Mn4Si7 (space group #116)
functional: HSE06
calculated smallest valence-to-conduction band separation at the same k-point: 1.32 eV
measured: Mn4Si7 (P-4c2): smallest direct gap = 0.9 eV (film, optical absorption)